Calculated properties

## Cs₂Sb₄S₇ (C2/c, no. 15)
r2SCAN+rVV10 results
mass density: 4.15 g/cm³
energy relative to competing phases: 13 meV/atom
energy of cohesion: 3.31 eV atom⁻¹

## LaPd₂Si (Cmcm, no. 63)
r2SCAN, with independent particles results
Im(ñ) of the film at 193 nm: 1.67
193 nm refractive index (RI) of the film: 1.40
thickness needed to block 193 nm light to OD 3: 66 nm

## zinc-blende cadmium telluride (F4̄3m, no. 216), temperature: 300
r2SCAN+rVV10 results
c-axis phonon thermal conductivity κ_ph at T = 300 K (Boltzmann transport equation, r²SCAN meta-GGA): 5.58 W/m-K
lab value: thermal conductivity = 0.06 W/(cm K) (298 K, approximate value)

## La₂Ga₂Se(011̄8) surface (R3̄m, no. 166)
r2SCAN+D4 results
E_surf: 1.1 J m⁻²

## PbVO3 (P4mm)
r2SCAN+U results
remark: without scattering by spins
BTE-calculated LTC along the a axis at 300 K using r2SCAN+U: 13.13 W/m-K
r2SCAN+U phonon thermal conductivity in the b direction at 300 K from the Boltzmann transport equation: 13.13 W/m-K
κ_ph ∥ c (300 K, BTE, r2SCAN with Hubbard U): 7.83 W/m-K
phonon thermal conductivity κ_ph in the direction where it is highest, from the Boltzmann equation with r2SCAN+U at 300 K: 13.13 W/m-K
average κ_L at 300 K without isotope scattering (r2SCAN+U, phonon BTE): 11.40 W/m-K

## Li₅Ni₃N₃ (P6̄2m, no. 189)
r2SCAN, for the best-conducting or the mean polarisation results
lowest plasmon energy for the most conductive or the average polarisation: 4.40 eV

## CaZrV₂O₈ (I4̄m2, no. 119)
HSE results
calculated min. direct gap: 4.07 eV
mass density: 3.99 g/cm³
energy relative to competing phases: 14 meV/atom

## LuAP perovskite
r2SCAN with independent particles and HSE06's gap, at 589 nm results
birefringence Δn at 589 nm for a photon energy below the direct gap: 0.032
sub-direct-gap refractive index n(589 nm): 1.94

## KNiAsO4 (R-3)
r2SCAN+U results
MFP above which phonons contribute half of κ_L at 300 K from the Boltzmann transport equation with r²SCAN+U: 59.8 nm
Γ_4ph/Γ_total of heat-carrying phonons at 300 K (r2SCAN+U, BTE): 8.5 %

## Mg₁₁V₆O₂₆ (P1̄, no. 2)
r2SCAN+U results
mass density: 3.26 g/cm³
energy relative to competing phases: 34 meV/atom

## In₄SnS₄(111) surface (Pa3̄, no. 205)
r²SCAN results
E_surf: 0.5 J m⁻²

## SnSiO4 (P3121)
r²SCAN results
magnetic moment per atom: 0.0 μB per atom

## zinc gallate (Fd3̄m, no. 227), temperature: 300
Boltzmann equation in PET-OMat, on a structure that the potential relaxed and DFT didn't results
relative weight of the Wigner coherence term in κ_lat at 300 K (BTE with an ML interatomic potential): 3.87 %
4-phonon scattering normalised by total scattering for heat-transporting modes at 300 K (phonon Boltzmann equation, MLFF): 3.8 %
phonon MFP at 50% of cumulative κ_L at 300 K from the Boltzmann transport equation with an MLIP: 107.4 nm
κ_lat (a axis, 300 K, MLIP-BTE): 18.51 W/m-K
b-axis lattice thermal conductivity at 300 K (machine-learned interatomic potential, phonon BTE): 18.51 W/m-K
phonon thermal conductivity along the c axis at 300 K from the BTE with an ML potential: 18.51 W/m-K
lab value: thermal conductivity = 22.1 W/(m K) (spinel, single crystal, 298 K), thermal conductivity = 22.9 W/(m K) (single crystal, 295 K, 2-omega method)

## AgCuSe₂ (P2₁/c, no. 14)
r2SCAN+rVV10 results
modulus of elasticity in shear: 17 GPa
Young's modulus: 47 GPa

## Mg3Cu4Al2 (C2/m)
G₀W₀@r2SCAN results
excited-electron lifetime at 2 eV from one-shot GW: 13.6 fs
λ_IMFP of electrons at an energy of 2 eV (G0W0): 8.9 nm
λ_IMFP of electrons at an energy of 5 eV (G0W0): 2.14 nm
G0W0 hole lifetime at 2 eV: 13.0 fs
G0W0 hole inelastic mean free path at 2 eV: 6.1 nm

## LiZnF₃ (R3c, no. 161)
r²SCAN results
magnetic moment per atom: 0.0 μB per atom